At the DFT-r2SCAN level, Nb2VSb (space group P42/mmc) shows a volume of 17 Å³ per atom.

At the r2SCAN+rVV10 level, Ra₂CaTe₃ (space group No. 164) shows a volume of 42 Å³ per atom.

According to r2SCAN+rVV10, Ba5Te4S (space group Immm) has a volume of 41 Å³ per atom.

According to DFT-r2SCAN, Sr4CuAgN2 (space group Amm2) has a volume of 24 Å³ per atom.

At the DFT-r2SCAN level, NiPt2Al4 (space group R-3m) shows a volume of 15 Å³ per atom.

According to DFT-r2SCAN, Ta₂NbAu (space group No. 65) has a volume of 18 Å³ per atom.

According to r2SCAN+rVV10, Rb₂MgGeBr₆ (space group No. 225) has a volume of 31 Å³ per atom.

According to DFT-r2SCAN, Pb₂HgO₂(SO₄) (space group No. 5) has a volume of 17 Å³ per atom.

According to DFT-r2SCAN, InNb₆S₈ (space group No. 147) has a volume of 18 Å³ per atom.

At the r2SCAN+rVV10 level, CsCeMnTe₃ (space group No. 63) shows a volume of 38 Å³ per atom.

At the DFT-r2SCAN level, Y₂WMnSi₂C (space group No. 8) shows a volume of 17 Å³ per atom.

At the r2SCAN+rVV10 level, Rb₂MnCr₂Se₆ (space group No. 12) shows a volume of 26 Å³ per atom.

At the DFT-r2SCAN level, CaFeAl₄ (space group No. 51) shows a volume of 18 Å³ per atom.

According to r2SCAN+U, CuRuTaO6 (space group Pc) has a volume of 11 Å³ per atom.

At the r2SCAN+rVV10 level, C18H26N4O10S2 (space group P-1) shows a volume of 9 Å³ per atom.

At the DFT-r2SCAN level, Hf₂CuIn (space group No. 123) shows a volume of 19 Å³ per atom.

At the DFT-r2SCAN level, HfCoNiZn (space group F-43m) shows a volume of 14 Å³ per atom.

At the DFT-r2SCAN level, BaY(BO₃)₂ (space group No. 148) shows a volume of 14 Å³ per atom.

According to r2SCAN+rVV10, La₄SbAs₂S (space group No. 74) has a volume of 30 Å³ per atom.

According to r2SCAN+rVV10, Ba2AgNpSe5 (space group Cmc21) has a volume of 29 Å³ per atom.

At the r2SCAN+rVV10 level, Ra2NF (space group R-3m) shows a volume of 25 Å³ per atom.

According to DFT-r2SCAN, Hf₂ZrIr₂In₃ (space group No. 38) has a volume of 20 Å³ per atom.

At the DFT-r2SCAN level, La₃Au₇Ge₄ (space group No. 12) shows a volume of 21 Å³ per atom.

At the DFT-r2SCAN level, Mg₂In (space group No. 71) shows a volume of 23 Å³ per atom.

At the r2SCAN+rVV10 level, K₃Sc₃NpTe₈ (space group No. 166) shows a volume of 34 Å³ per atom.

According to DFT-r2SCAN, CrFeCo2 (space group Imm2) has a volume of 12 Å³ per atom.

At the r2SCAN+U level, CrTi2V3(PO4)6 (space group P1) shows a volume of 12 Å³ per atom.

According to r2SCAN+U+rVV10, ordered Cs₀.₅Na₀.₅FeBr₄ (space group No. 2) has a volume of 35 Å³ per atom.

At the DFT-r2SCAN level, AmCu2 (space group P6/mmm) shows a volume of 19 Å³ per atom.

At the r2SCAN+rVV10 level, Ag₂IF (space group No. 64) shows a volume of 21 Å³ per atom.

At the DFT-r2SCAN level, EuPtGe₃ (space group No. 107) shows a volume of 20 Å³ per atom. Experimentally, EuPtGe3 (I4mm) has a volume of 20.05 Å³/atom (293 K, diffraction).

According to DFT-r2SCAN, CaPd2Bi (space group Pmmn) has a volume of 22 Å³ per atom.